Computed values

Compound, Space group, Theory, Result, observed
YMn₃O₅ (yttrium manganese oxide), "P2₁/m, monoclinic", r2SCAN meta-GGA, mean atomic volume 11.2 Å3/atom, -
Li₂FeH₆ (lithium iron hydride), "Imm2, orthorhombic", HSE06 hybrid DFT, calculated energy gap 3.52 eV, -
NaYbTeBr, "P4/mmm, tetragonal", r²SCAN+rVV10, mass per unit volume 5.80 g/cc; E_hull (compound itself excluded from the hull) 76 meV/atom; cohesive energy per atom 3.58 eV/atom, -
RbSrAs (rubidium strontium arsenide), "P4/nmm, tetragonal", r2SCAN meta-GGA, mean atomic volume 39.7 Å3/atom, -
NaAuF₄ (sodium gold fluoride), "I4/mcm, tetragonal", DFT (PBE), mean atomic volume 15.0 Å3/atom, volume = 13.90 Å³/atom (diffraction)
ScOF, "I4₁md, tetragonal", HSE06 hybrid DFT, net magnetization 0.00 Bohr magnetons per atom, -
AgNiO2, C2/m, r2SCAN meta-GGA, highest magnetic moment on any atom 1.43 Bohr magnetons; spontaneous magnetization 0.26 T; abs(P(E_F)) 100 %; energy change from FM to the most stable non-FM ordering 5 meV per magnetic atom, "AgNiO2 (2H delafossite, charge-ordered tripled cell, P6322): ordered moment = 1.552 μB (for Ni, 4 K, neutron powder diffraction)"
CaSc2HfO6, R3, HSE06 hybrid DFT, calculated lowest direct bandgap 6.38 eV, -
Tl2TiBr6, P21/c, r²SCAN+rVV10, mean atomic volume 29.9 Å3/atom, -
Na₃As (sodium arsenide), "P6₃/mmc, hexagonal", DD-r²SCANH with spin-orbit coupling, calculated energy gap 1.15 eV, -
Fe3Ti2Nb2O12, C2/m, DFT (PBE), mean atomic volume 11.3 Å3/atom, -
chalcopyrite BeSiN₂, -, r2SCAN meta-GGA, ΔE_f -1.40 eV/atom, -
Hf₂CO₂, "R-3m, rhombohedral", r²SCAN+rVV10, mass per unit volume 10.09 g/cc; cohesive energy per atom 7.88 eV/atom, -
Ba₂YReO₆ (barium yttrium rhenium oxide), "Fm-3m, cubic", r2SCAN meta-GGA, calculated energy gap 0.00 eV, -
MoPt2-type VPt2, Immm, r2SCAN meta-GGA, ΔE_f -0.60 eV/atom, formation enthalpy = -111.6 kJ/mol (direct synthesis calorimetry at 1473 K)
Y₂TiWO₈ (yttrium titanium tungsten oxide), "I-4, tetragonal", r²SCANh, calculated energy gap 4.34 eV, -